Calculations on Hg3STe2 (P3m1) with PBEsol (remark: doubtful) yield an elastic constant C44 of 11.73 GPa, a Poisson's ratio (Voigt–Reuss–Hill average) of 0.374, a longitudinal wave speed c_L in a polycrystal of 2.783 km s⁻¹, an isotropic aggregate V_S of 1.249 km s⁻¹ and a θ_D from the mean sound velocity of 132.8 K.
Calculations on quartz-type BPO4 with PBE yield an atomic volume of 10 Å^3/atom. Experiment gives it a volume of 9.48 Å³/atom (diffraction).
With r²SCAN+D4, we obtain for HInO2 (Pmn2_1) an atomic volume of 10 Å^3/atom. In experiments on it, the volume is 9.80 Å³/atom (diffraction).
Calculations on rock-salt ZnO (Fm-3m) with AM05 yield a calculated E_g of 1.0 eV. Measurements on ZnO (phase not stated) find a band gap of 3.37 eV (intrinsic ZnO).
With LDA, we obtain for HgFe2S4 (Fd-3m) a density of states within about 0.4 eV of the Fermi energy of 0.965 states/eV per atom, a DOS spin polarization near E_F of -58.17 % and a largest single-site spin moment (m_max) of 0.811 Bohr magnetons.
Calculations on the titanium tungsten niobium silicide TiW2NbSi4 (Pmm2) (-1% strain applied along the [010] axis) with PBEsol yield a density of states within about 0.2 eV of the Fermi energy of 0.487 states/eV per atom, a strain energy per atom of 1.232 meV/atom and a uniaxial stress σ (positive in tension) of -1.970 GPa.
With vdW-DF-C09, we obtain for Fe2PtNi5 intermetallic (Pmm2) a density of states within about 0.4 eV of the Fermi energy of 0.893 states/eV per atom, a DOS spin polarization near E_F of -54.16 % and a largest single-site spin moment (m_max) of 2.868 Bohr magnetons.
Calculations on LiGaS2 (P3m1) with PBE yield a K_0 of 38 GPa.
With PBE, we obtain for bcc Cs a density of states within about 0.2 eV of the Fermi energy of 1.280 states/eV per atom, an avg. Fermi velocity v_F of 5.447 10⁵ m/s, a Voigt–Reuss–Hill shear modulus of 0.62 GPa, a Young's modulus E in the Hill approximation of 1.70 GPa, an elastic constant C11 of 2.19 GPa and an elastic constant C12 of 1.87 GPa. Experiment gives Cs (Im-3m) a shear modulus of 0.65 GPa (bcc), a Young's modulus of 1.7 GPa (bcc, 300 K, annealed), a C11 of 2.47 GPa (bcc, single crystal, 78 K) and a C12 of 2.08 GPa (0 K).
Calculations on AgInBi (Imm2) with BLYP yield a density of states within about 0.2 eV of the Fermi energy of 0.409 states/eV per atom, an avg. Fermi velocity v_F of 10.02 10⁵ m/s, a Drude plasma energy ħω_p averaged over directions of 7.385 eV and a directionally averaged resistivity–mean free path product of 10.49 10⁻¹⁶ Ω m².
With PBE, we obtain for PdPtCo2O4 (P2/m) (+0.75% biaxial strain in the (010) plane) an a-axis lattice constant of 4.995 Å, a length of lattice vector b of 2.835 Å, a c of 6.232 Å, a density ρ of 9.442 g/cm^3, a ⟨d_NN⟩ of 1.943 Å and a smallest first-neighbour distance of palladium of 2.034 Å.
With PBE, we obtain for the barium arsenide BaAs2 (P6/mmm) a formation energy of -0.8 eV per atom.
With RPBE+SOC, we obtain for the strontium platinum arsenide SrPt2As2 (P4/nmm) (+1.5% strain applied along the [100] axis) (remark: doubtful: the k-mesh, or the interpolation on it, may be too coarse) a density of states within about 0.2 eV of the Fermi energy of 0.565 states/eV per atom.
With PBEsol, we obtain for LaSb5O12 (R-3m) (-2.4% (0001) biaxial strain) an a-axis lattice constant of 7.145 Å, a c of 16.79 Å, a density ρ of 6.309 g/cm^3, a ⟨d_NN⟩ of 2.011 Å, a smallest first-neighbour distance of oxygen of 1.967 Å and a longest O bond length in the first coordination shell of 2.002 Å. In the lab, unstrained LaSb5O12 (R-3m) shows a = 7.271, c = 16.467 Å (single crystal, 295 K, single-crystal XRD).
With PBE, we obtain for low quartz (SiO2) (P = 5 GPa) an atomic volume of 12 Å^3/atom. In the lab, SiO2 (P3221) at ambient pressure shows a volume of 12.58 Å³/atom (298 K, diffraction).
Calculations on the scandium gallium carbide ScGa3C (Pm-3m) with SCAN (remark: doubtful) yield a density of states within about 0.2 eV of the Fermi energy of 0.561 states/eV per atom.
With LAK, we obtain for SnPb2SiGe4 (Amm2) (remark: doubtful: the average over energy may be far from the value at the Fermi level itself, and can even change the other way) a density of states within about 0.2 eV of the Fermi energy of 0.053 states/eV per atom.
With r²SCAN+rVV10, we obtain for Sn3SSe5 (P3m1) an electron effective mass m* of 0.29 m0.
With PBE, we obtain for HfZr2O6 (I4/mmm) (remark: doubtful: it includes the strain energy of another functional's geometry) a formation energy of -3.4 eV per atom.
With PBEsol, we obtain for the copper aluminum boride CuAl2B6 (C2/m) (-3.6% biaxial (001) strain at constant perpendicular cell length) (remark: doubtful) a strain energy per atom of 35.56 meV/atom.
With WC, we obtain for a sheet of FeOCl (remark: not the ground state) a density of states within about 0.2 eV of the Fermi energy of 0.858 states/eV per atom, a DOS spin polarization near E_F of -32.55 % and a largest single-site spin moment (m_max) of 3.659 Bohr magnetons.
Calculations on SnSi3O8 (Cmmm) (in the GeSi3O8 lattice) with PBEsol yield an electron effective mass m* of 0.43 m0.
With r²SCAN+rVV10, we obtain for Sc2S2Se (P-3m1) (remark: doubtful: it includes the strain energy of another functional's geometry) a formation energy of -1.7 eV per atom.
With PBE0@PBE, we obtain for a sheet of TlI (+1.5% biaxial strain in its plane) a valence band maximum below the vacuum level of 6.3 eV.
Calculations on FeIr3 intermetallic (Pm-3m) with PBE (remark: not the ground state) yield a K_0 of 281 GPa.
Calculations on AgCuRu2 intermetallic (Pmmm) with r2SCAN yield an atomic volume of 14 Å^3/atom.
With PBE, we obtain for the tantalum vanadium nitride TaVN2 (P-6) (-0.75% strain applied along the [1-100] axis) a calculated E_g of 0.0 eV.
Calculations on InTaSb2O (C2/m) (P = 12 GPa) with PBEsol yield an atomic volume of 21 Å^3/atom.
Calculations on NbTiCSi (P4/mmm) (P = 4.5 GPa) with WC yield a calculated E_g of 0.0 eV.
With HSE06@PBE, we obtain for the barium strontium zirconium oxide BaSrZr2O6 (Amm2) (+1.2% (001) biaxial strain) a calculated E_g of 5.0 eV.
With PBE, we obtain for PbSrTiZrO6 (F-43m) (remark: doubtful: it includes the strain energy of another functional's geometry) a formation energy of -2.8 eV per atom.
Calculations on Li6NBr3 (I4/m) (uniaxial strain ∥ [100]: -4.5%, transverse dimensions constant) with PBE yield an electron effective mass m* of 0.35 m0.